DFT results

We ran LDA on F6K2MgMn(110) in C2/m, monoclinic (9.3 Å film) and found that its computed E_g is 2.2 eV.
When the (110) surface of Ba2AgSb in Fm-3m (8.7 Å film) is calculated with PBEsol (remark: doubtful: the gap is so narrow that the bands may be crossed or inverted), the computed E_g is 0.1 eV.
We ran optB88-vdW on the (100) surface of Ag2ZnSiSe4 in I-4 (12.0 Å film) and found that its computed E_g is 1.1 eV.
We ran WC on BiPd(11-20) in P63/mmc, hexagonal (8.6 Å film) and found that its computed E_g is 0.0 eV. Experimentally, bulk BiPd (orthorhombic, Cmc21) has a band gap of 0 eV (a metal, no gap).
When a (11-20)-oriented surface of breithauptite (NiSb) in P63/mmc, hexagonal (7.8 Å film) is calculated with PBE, the computed E_g is 0.0 eV.
When α-cristobalite-like CO2(001) in P41212, tetragonal (7.1 Å film) is calculated with HSE06, the computed E_g is 7.6 eV.
When the (001) surface of FeSi-type RuSi in P213 (9.4 Å film) is calculated with RPBE, the computed E_g is 0.0 eV. Experimentally, bulk RuSi (P213) has a band gap of 0.31 eV (activated resistivity).
We ran LDA on Pb3S2Se(11-20) in P-3m1, trigonal (4.2 Å film) and found that its computed E_g is 1.5 eV.